[BLYP] YTiSi [P4/nmm] (remark: doubtful: it includes the strain energy of another functional's geometry): enthalpy of formation = -0.59 eV per atom
[r²SCAN+D3(BJ)] WN (tungsten mononitride) [P3m1, trigonal]: DOS near EF (about ±0.4 eV) = 0.625 states/eV per atom
[HSEsol] VTaO5 (100) surface [Pmn21, orthorhombic], film 3.8 angstroms in thickness: computed Eg = 3.71 eV
[r²SCAN] BiSnSbTe4 [R3m, rhombohedral] (remark: doubtful: it includes the strain energy of another functional's geometry): enthalpy of formation = -0.22 eV per atom
[GGA-PBE] cristobalite-type boron phosphate [I-4, tetragonal], neutral B monovacancy, 30-atom supercell: mean outward displacement of first-shell atoms from the defect site = 0.130 angstrom, maximum host-atom displacement = 0.199 angstrom
[GGA-PBEsol] GaIn2As2Sb [Imm2, orthorhombic]: V/N = 28.2 Å3/atom
[GGA-PBEsol] SnPd (100) surface [Pnma, orthorhombic], film 12.3 angstroms in thickness (remark: doubtful): DOS near EF (about ±0.2 eV) = 0.381 states/eV per atom
[SevenNet-l3i5 (machine-learned potential)] Sn2Si6C7Ge [P3m1], neutral Si vacancy (site 1 of 6), 48-atom cell, from the pure elements: energy of formation = 6.01 eV
[GGA-PBEsol] RhWO2S2 [Cmmm], (010) surface, 4.0 Å film: work function Φ = 5.98 eV
[GGA-PBE] ZnGa2Se4 (zinc gallium selenide) [I-4, tetragonal], Ga-site Ge (site 2 of 2), doped with 25% germanium and biaxially strained by +3% in the (001) plane: a = 5.799 angstrom, c-axis lattice parameter = 10.90 angstrom, average distance from the dopant site to its 4 nearest neighbors = 2.573 angstrom, change in average atomic volume = 1.295 %
[r²SCAN] Sn2Cu5Ag [Pmm2, orthorhombic], Ag-site In, 1 of 4 replaced: DOS near EF (about ±0.4 eV) = 0.231 states/eV per atom
[HSE03] stishovite (SiO2) [P42/mnm], neutral Si vacancy, 24-atom cell: computed max. energy gap near EF = 5.503 eV, computed E_LUMO − E_HOMO = 0.000 eV, total spin moment ms of the cell = 4 μ_B, maximum local spin moment = 0.488 μ_B; vs experiment: undoped SiO2 (P42/mnm): optical gap 8.75 eV (single crystal, 290 K, optical absorption threshold)
[PET-MAD-S 1.6 (machine-learned potential)] FeB-type hafnium monosilicide (001) surface, film 7.8 angstroms in thickness: E_surf = 2.41 J/m2
[GGA-PBE] Ba3B6Sn2O16 [P-1, triclinic]: V/N = 13.1 Å3/atom
[GGA-PBE] CuAu-ordered GaAlAs2 [P-4m2], Ge substituting for As, 1 in 16: a = 4.072 angstrom, c-axis lattice parameter = 5.753 angstrom, average distance from the dopant site to its 4 nearest neighbors = 2.467 angstrom, change in average atomic volume = 0.277 %
[HSE] ordered InSb0.25As0.75 [P-43m, cubic] (remark: doubtful: it includes the strain energy of another functional's geometry): mixing energy relative to InAs and InSb in the F-43m structure = 17.92 meV atom⁻¹
[GGA-PBE] AlBN2 [P-4m2] (remark: doubtful: the cell and its end members may not have kept one structure): mixing energy relative to BN and AlN in the F-43m structure = 339.8 meV atom⁻¹
[PET-OMAD-S (machine-learned potential)] WMoAl10 [P312], neutral W-on-Al antisite (site 2 of 5), 36-atom cell, from the pure elements: energy of formation = 0.85 eV
[PET-OMAD-S (machine-learned potential)] BiZnCaF [P4/nmm, tetragonal], neutral Ca on the Zn site, 32-atom supercell, elemental reference states: energy of formation = -0.96 eV
[GGA-PBEsol] GaAlIn2P2As2 [Fmm2, orthorhombic], Al-site Fe, 1 of 4 replaced: substitutional energy = 2.13 eV
[r²SCAN] Fe2HfO4 [Fd-3m] (remark: doubtful: it includes the strain energy of another functional's geometry): enthalpy of formation = -2.25 eV per atom
[GGA-PBE] ordered Hf0.5Ti0.5S2 (010) surface [Pc, monoclinic], film 17.9 angstroms in thickness: electron affinity = 5.43 eV
[SevenNet-0 (machine-learned potential)] Si2CGe [P3m1, trigonal], neutral C monovacancy, 36-atom supercell, elemental reference states (remark: doubtful: it relaxed to a cell whose proportions differ from the given one's by over 8%): energy of formation = -1.04 eV
[RPBE] Al4Sr, (100) slab, approx. thickness 9 Å, La instead of the outermost Sr: computed Eg = 0.00 eV
[GGA-PBEsol] GaInPt [F-43m, cubic], neutral Pt on the Ga site, 24-atom supercell: DOS near EF (about ±0.4 eV) = 0.365 states/eV per atom
[GGA-PBE] HfTiV2O8 [C222]: DOS near EF (about ±0.4 eV) = 0.419 states/eV per atom, spin polarization near the Fermi level = 94.95 %, maximum local spin moment = 1.115 μ_B
[LDA] ZrTiSi2 [Pmn21], (100) surface, 5.6 Å film: DOS near EF (about ±0.2 eV) = 0.570 states/eV per atom
[GGA-PBEsol] ordered In0.25Al0.75N [Cm, monoclinic]: shortest interatomic distance = 1.861 angstrom
[GGA-PBE] periclase (magnesium oxide), (001) slab, film 6.2 angstroms in thickness: IP = 5.16 eV; vs experiment: MgO (Fm-3m): ionisation energy 9.1 eV (UPS)
[r²SCAN] VHfSe4 (001) surface [P21/c, monoclinic], film 6.0 angstroms in thickness: net magnetic moment μ = 0.17 μ_B/atom
[rev-vdW-DF2] germanane (germanium monohydride) [P-3m1, trigonal], nanosheet, N = 2 layers: mh* (harmonic average over directions) = 0.094 m_0
[MACE-MPA-0 (machine-learned potential)] delafossite AgRhO2 [R-3m], (11-20) surface, 9.3 Å film: E_surf = 1.07 J/m2